According to PBEsol, AgHgIn6 (P-6m2) (-0.5% biaxial strain in the (0001) plane) has a mean atomic volume of 24 Å^3/atom. According to PBE+D3(BJ), Bi6Te5Se (P3m1) (+1% uniaxial strain along [1-100]) has a unit cell dimension a of 4.420 Å, a lattice constant c of 23.54 Å, a ρ of 8.272 g cm⁻³, an average nearest-neighbor distance ⟨d_NN⟩ of 3.083 Å, a shortest Bi nearest-neighbour distance of 3.053 Å and a longest Bi bond length in the first coordination shell of 3.253 Å. At the PBE level, B2 AlRu (Pm-3m) shows a density of states within about 0.2 eV of the Fermi energy of 0.805 states/eV per atom and an average v_F of 5.487 10⁵ m/s. At the LDA level, tetragonal NiCoSi4 (P4/mmm) (-4.5% biaxial strain parallel to (001)) (remark: without LO-TO splitting) shows a highest-frequency Γ mode without LO–TO splitting of 458 cm^-1. According to PET-OMAD-S (machine-learned potential), trigonal ordered In0.5Al0.5N (P3m1) has a bulk modulus of 159 GPa. According to LDA, orthorhombic Zn5CdTe6 (C222) has a polycrystalline transverse sound velocity of 2.069 km/s and an elastic Debye temperature θ_D of 234.9 K. According to EAM (force field), CoAg (P-6m2) (-1% uniaxial strain along [11-20]) has a mean atomic volume of 14 Å^3/atom. According to PBE, orthorhombic AlIn5N6 (Pmm2) has a ΔH_f of -0.1 eV atom⁻¹. According to PW91, cubic Fe2TaSc (Fm-3m) (keeping the TiTaFe2 lattice) has an average v_F of 2.758 10⁵ m/s and a max. atomic spin moment m_s of 0.000 μB. At the PBEsol level, Ge2Bi2Te5 (Cm) shows a mean atomic volume of 31 Å^3/atom. At the PBE level, monoclinic ordered NbAs0.5P0.5 (Cm) (uniaxial strain ∥ [100]: +2%, transverse dimensions constant) shows an average nearest-neighbor distance ⟨d_NN⟩ of 2.574 Å, a shortest Nb nearest-neighbour distance of 2.543 Å and a longest Nb bond length in the first coordination shell of 2.665 Å. At the PBE+D3(BJ) level, rhombohedral BiSbSeTe2 (R3m) shows a lowest q = 0 optical phonon frequency ν_opt (minus sign if imaginary) of 44.71 cm^-1. According to PBE, monoclinic Cu2AgCo (C2/m) (+1% biaxial strain parallel to (001)) has a unit cell dimension a of 8.752 Å, a lattice constant b of 2.653 Å, a lattice constant c of 4.692 Å, a ρ of 9.102 g cm⁻³, an average nearest-neighbor distance ⟨d_NN⟩ of 2.587 Å and a shortest Co nearest-neighbour distance of 2.583 Å. According to r²SCAN+rVV10, orthorhombic CrTiO2Cl2 (Pmm2) has a density of states within about 0.2 eV of the Fermi energy of 0.433 states/eV per atom, an electron spin polarization in an energy window around E_F of 100 % and a max. atomic spin moment m_s of 2.571 μB. At the PBE level, monoclinic Co2RhRu (C2/m) (-1% biaxial strain parallel to (100)) shows a mean atomic volume of 12 Å^3/atom. At the PBE+D3 level, hexagonal LiI (P63mc) ((0001) biaxial strain, ε_∥ = -2.25%, ε_⊥ = 0) shows a directionally averaged hole effective mass (harmonic mean) of 0.910 m0. Experimentally, Ga2O3 (alpha (corundum, rhombohedral), R-3c) has an electron mass of 0.316 m_e (film, along c, infrared ellipsometry). According to LDA, alpha-Ga2O3 (R-3c) (+1.5% biaxial strain parallel to (0001)) has an electron band mass of 0.21 m0. At the revTPSS level, tetragonal MnGe2 (I4/mcm) shows a density of states within about 0.2 eV of the Fermi energy of 0.511 states/eV per atom, an electron spin polarization in an energy window around E_F of -15.03 % and a max. atomic spin moment m_s of 1.743 μB. According to r²SCAN+rVV10, tetragonal ordered PbHf0.5Ti0.5O3 (P4/mmm) has a mean atomic volume of 13 Å^3/atom. According to PBE, orthorhombic ZrPbO3 (Amm2) has a directionally averaged hole effective mass (harmonic mean) of 0.620 m0. Experimentally, KCl (Fm-3m) has a formation enthalpy of -436.75 kJ/mol (298.15 K). At the PBE level, rock-salt KCl (Fm-3m) shows a ΔH_f of -2.0 eV atom⁻¹. According to PBE, orthorhombic ordered Cd0.5Zn0.5Se (Pmc21) has a G_H of 19.32 GPa, a Hill-averaged Young's modulus of 51.36 GPa, a Poisson's ratio ν_H in the Hill approximation of 0.329, a polycrystalline longitudinal sound velocity of 3.804 km/s and a polycrystalline transverse sound velocity of 1.919 km/s. At the PET-OMat-S (machine-learned potential) level, ε-Ti2N (P42/mnm) (+1% biaxial strain in the (001) plane) shows an E_strained − E_unstrained of 3.162 meV per atom and an average in-plane stress (tensile positive) of 3.518 GPa. According to rSCAN, monoclinic V3WSi2Ge2 (Pm) has a density of states within about 0.2 eV of the Fermi energy of 0.587 states/eV per atom.